DFT results

CaCd₂P₂ [P3̄m1, trigonal]; RPBE; calculated band-gap energy: 1.06 eV [expt.: band gap 1.58 eV (powder, photoluminescence)]
W₂Nb₃ [Fmmm, orthorhombic], +2% biaxial strain in the (001) plane; MACE-MPA-0 (machine-learned potential); energy relative to the unstrained structure: 11.99 meV atom⁻¹; mean biaxial stress (tension positive): 5.148 GPa
LaSi2 [P4132]; PBE+D3(BJ); D(E) averaged from about 0.4 eV below to about 0.4 eV above E_F: 0.682 states/eV per atom
PbAl2 [Immm]; PET-MAD-S 1.6 (machine-learned potential); shear modulus (VRH average): 12.64 GPa; VRH-averaged elastic modulus E: 35.08 GPa; Poisson's ratio ν_H in the Hill approximation: 0.388; polycrystalline longitudinal sound velocity: 3.225 km s⁻¹; v_t (polycrystal): 1.378 km s⁻¹; θ_D from elastic constants: 166.2 K